DFT results

DFT-PBEsol run on Pd5CoSi2Ge [Amm2] finished: E_form = -0.60 eV/atom
DFT-PBEsol run on intermetallic Li₂CdPb [Fm-3m] finished: V/N = 19.2 Å^3/atom; vs lab value: volume 18.71 Å³/atom (diffraction)
revPBE+D3 run on NaInO2 [R-3m], +0.8% biaxial strain in the (0001) plane finished: V/N = 13.2 Å^3/atom
DFT-r2SCAN run on manganese iron gallium oxide (Mn₂FeGaO₅) [P6₃/mmc] finished: maximum spin magnetic moment on a single atom = 4.400 Bohr magnetons
PBEsol+D3(BJ) run on Cd₃SnSe₃Te [P3m1], on the lattice of Cd3ZnSe3Te finished: theoretical smallest valence-to-conduction band gap at the same k-point = 0.669 eV
PET-OMAD-S (machine-learned potential) run on scandium indium aluminum nitride (ScInAlN₃) [P3m1], P3m1 order with 25% unlike pairs finished: B0 = 201 GPa
DFT-PBE run on intermetallic NaBi₂ [Fd-3m] finished: V/N = 35.1 Å^3/atom
DFT (LDA) run on FeTaP₂I₂ [P-6m2] finished: electronic density of states near the Fermi level (within about 0.2 eV) = 0.645 states/eV per atom, degree of spin polarisation around EF = -16.62 %, maximum spin magnetic moment on a single atom = 0.944 Bohr magnetons
DFT-PBE run on magnesium aluminum niobium oxide (Mg₄AlNbO₈) [I-4], +1.12% shear strain between [001] and [100] (remark: doubtful) finished: hole effective mass (harmonic mean over directions) = 2.992 m_0
PBE0@PBE run on Mo₂S₃Se [P2₁/m], +1.5% uniaxial strain along [010] finished: theoretical band gap = 1.84 eV; vs lab value: Mo2S3Se (alloy, P63/mmc): optical gap 1.79 eV (1 layer, photoluminescence)
PBE+D3(BJ) run on As2Sb2S3Te3 [C2/m] (remark: without LO-TO splitting) finished: highest-frequency Γ mode without LO–TO splitting = 261 cm^-1
vdW-DF-C09 run on SnGeN₂ [Ima2], -2.25% biaxial strain in the (001) plane finished: theoretical smallest valence-to-conduction band gap at the same k-point = 1.363 eV
DFT-PBEsol run on titanium(II) chloride [Fm-3m] finished: magnetic moment = 0.67 μB per atom
SevenNet-l3i5 (machine-learned potential) run on BaFCl [P4/nmm] finished: B0 = 38 GPa; vs lab value: bulk modulus 44 GPa (single crystal, 298 K, ultrasonic pulse echo and Brillouin scattering)
GFN1-xTB (tight binding) run on gallium monophosphide [Pa-3] (remark: without LO-TO splitting) finished: highest-frequency Γ mode without LO–TO splitting = 333 cm^-1; vs lab value: GaP (F-43m): highest zone-centre phonon 364.2 cm⁻¹ (far-infrared ellipsometry)
LAK run on In₂Al₄NP₅ [Cm], +1.5% uniaxial strain along [100] finished: theoretical smallest valence-to-conduction band gap at the same k-point = 0.561 eV
DFT-PBE run on NiCuAl2 [P4/mmm], -4.5% biaxial strain in the (110) plane, other dimensions held finished: electronic density of states near the Fermi level (within about 0.2 eV) = 0.223 states/eV per atom, average Fermi velocity = 9.220 10⁵ m/s, energy difference ΔE with respect to the unstrained lattice = 61.67 meV per atom, average in-plane stress (σxx + σyy)/2 (tensile > 0) = -19.42 GPa
HSE06@PBE run on GaAl₆SbAs₆ [Cm] finished: theoretical smallest valence-to-conduction band gap at the same k-point = 1.724 eV
DFT (LDA) run on PdNi₃SiGe₃ [Pm], +2.4% uniaxial strain along [100] finished: longest Ni bond length in the first coordination shell = 2.872 Å, mean transverse strain ε_trans = -0.895 %
DFT-PBE run on zinc scandium aluminum oxide (Zn₂ScAl₃O₈) [R-3m] finished: V/N = 10.4 Å^3/atom
DFT-PBEsol run on V2Se5 [Pbam] finished: D_calc = 5.234 g/cm3, average nearest-neighbor distance = 2.348 Å, cell length a = 7.002 Å, unit-cell edge length b = 9.084 Å, lattice constant c = 4.955 Å, minimum distance from V to any other atom = 2.274 Å
DFT-PBEsol run on Ag₆CSe [P-6m2] finished: E_form = 0.68 eV/atom
DFT-PBE run on In2Ga2Al3P7 [I-4m2] finished: hole effective mass (harmonic mean over directions) = 0.246 m_0
DFT-PBEsol run on intermetallic MnRu₂Al [I4/mmm] finished: D_calc = 9.181 g/cm3, average nearest-neighbor distance = 2.555 Å, cell length a = 4.175 Å, lattice constant c = 5.896 Å, Ru-site bond length averaged over the 8 nearest neighbours = 2.555 Å